DFT results

[DFT-PBEsol] VCr3Se5S (P1, #1): longitudinal sound velocity vl (polycrystalline) = 4.586 km s⁻¹, vt (polycrystal) = 2.867 km s⁻¹, Debye temperature from elastic wave velocities = 356.5 K
[DFT-r2SCAN] In5N4P (R3m), at 5 GPa: electronic DOS in a window of about ±0.2 eV centered on the Fermi energy = 0.062 states/eV per atom
[TM] SeTe2 (P1, #1), -1% biaxial strain parallel to (001): calculated bandgap = 0.65 eV
[DFT-r2SCAN] K2AcSbSe4 (P2/m, #10), in the K2AcSbTe4 lattice (remark: without LO-TO splitting): highest Γ-point phonon frequency = 139 cm^-1
[DFT-r2SCAN] KAgF6 (R-3m, #166), under 6 GPa pressure: relative volume change = -14.41 %
[PBE0] InGa3P3Sb (P3m1, #156): volume = 23.7 Å³/atom
[RPA@r2SCAN] RbLiSe (P-6m2, #187) (remark: doubtful: it includes the strain energy of another functional's geometry): formation energy from the elements = -1.35 eV per atom
[PET-OMat-S (machine-learned potential)] Na4H2O2BrCl (Pm, #6): volume = 16.7 Å³/atom
[DFT-HSE06] rhombohedral NiF3 (R-3c): highest spin magnetic moment among all atomic sites = 1.119 Bohr magnetons
[DFT-r2SCAN] WCoCu (Imm2): electronic DOS in a window of about ±0.2 eV centered on the Fermi energy = 0.591 states/eV per atom, avg. Fermi velocity vF = 4.068 10⁵ m/s
[DFT-r2SCAN] Mg4ZnCdSe6 (P1, #1): volume = 26.1 Å³/atom
[r2SCAN+D3(BJ)+SOC] HfTi2S5Se (P3m1, #156): formation energy from the elements = -1.63 eV per atom
[PET-MAD-S 1.6+D3(BJ) (machine-learned potential)] BiAs3S6 (P21/m, #11): volume = 22.7 Å³/atom
[DFT-PBEsol] Mn2FeSn (F-43m, #216) (remark: doubtful): incompressibility = 155 GPa
[HSE06+D3(BJ)] BiY3Se6 (Pm, #6): formation energy from the elements = -1.71 eV per atom
[PBE0] KZn2BO3Cl2 (R32, #155), +0.75% biaxial strain parallel to (0001): calculated bandgap = 6.30 eV [experimental value: unstrained KZn2BO3Cl2 (R32): optical gap 6.42 eV (UV absorption edge)]
[DFT (LDA)] ZnZr3N4 (I4/mmm, #139): formation energy from the elements = -1.68 eV per atom
[DFT-r2SCAN] ScMoSnN (P63mc, #186): ρ = 7.315 g/cm³, mean NN distance = 2.342 Å, cell length a = 3.237 Å, lattice constant c = 13.69 Å, average of the 3 shortest interatomic distances from the Mo site = 2.165 Å
[DFT-r2SCAN] Heusler Co2MnSb, under 6 GPa pressure: volume = 12.9 Å³/atom
[DFT-PBEsol] BaEu5Ca2Mg4 (I4/mmm): net spin moment = 3.10 μ_B/atom
[DFT-HSE06] Cd2SiO4 (I-42d, #122): calculated bandgap = 3.20 eV
[DFT-r2SCAN] Cu4Ni2Sn3Sb3 (R32, #155), +2% biaxial strain parallel to (11-20): volume = 18.6 Å³/atom
[DFT-PBEsol] Pb5SnS4Se2 (P-3m1, #164) (remark: without LO-TO splitting): highest Γ-point phonon frequency = 225 cm^-1
[DFT-r2SCAN] RbInO2 (R-3m, #166): cell length a = 3.353 Å, lattice constant c = 19.22 Å, ρ = 6.184 g/cm³, mean NN distance = 2.389 Å